formula	space group	functional	bulk modulus [GPa]	measured
Hf2CuAl	Amm2	PET-OMAD-S (machine-learned potential)	114	-
YB2C2	I4/mcm	PET-OMAD-S (machine-learned potential)	182	YB2C2 (P4/mbm): bulk modulus 116 GPa (polycrystal)
MgNiTh2N4	Pmm2	DFT-HSE06	116	-
ZrMo3CN3	P3m1	SevenNet-l3i5 (machine-learned potential)	356	-
Rb2NaTcO4	I-4	MACE-MPA-0 (machine-learned potential)	33	-
CdLaSn	P63/mmc	DFT-PBEsol	61	-
Cs2AgCl	R3m	DFT-PBEsol	10	-
SrTl	Pm-3m	DFT-PBEsol	30	-
ScZrZn4Ga2	P-6m2	DFT-PBEsol	97	-
Y3PdHg2	P-3m1	PET-OMAD-S (machine-learned potential)	77	-
ScNbO4	C2/c	DFT-PBEsol	165	-
LiSi2Sb3	Imm2	DFT-HSE06	42	-
ordered InAs0.25P0.75	Cm	SevenNet-0 (machine-learned potential)	54	-
SrSnNb2O8	C2/m	SevenNet-0 (machine-learned potential)	51	-
CaMg2In2N4	Cm	DFT-PBEsol	104	-
CoPtB2	Amm2	DFT-PBEsol	305	-
chalcopyrite AgAlSe2	I-42d	DFT-PBEsol	62	-
In3GaAsBi3	R3m	DFT-PBEsol	40	-
In5Sn	Cmmm	PET-OMAD-S (machine-learned potential)	42	-
TaMo3Ni2	Fmm2	DFT-PBEsol	263	-
Ti2MoNi	P4/mmm	EAM (force field)	139	-
Ca3AlO4F	I4/mcm	SevenNet-0+D3(BJ) (machine-learned potential)	105	-
Hg2Mg2S3Se	Pmm2	DFT-PBEsol	56	-
In3BN2P2	P-4m2	DFT-PBEsol	116	-
BeZnTe2	I-42d	DFT-PBEsol	55	-
NaK2Br3	I4/mmm	DFT-PBEsol	17	-
HgZn5S3Se3	P3m1	DFT-PBEsol	68	-
ScAgS2	P3m1	DFT-HSE06	71	-
MgZn2SeTe2	P3m1	DFT (LDA)	53	-
Sr2AgZn	Amm2	DFT-PBEsol	29	-
Cu2La2Sb2N	I4/mmm	PET-OMAD-S (machine-learned potential)	72	-
MoIr5	Cmmm	DFT-PBEsol	370	-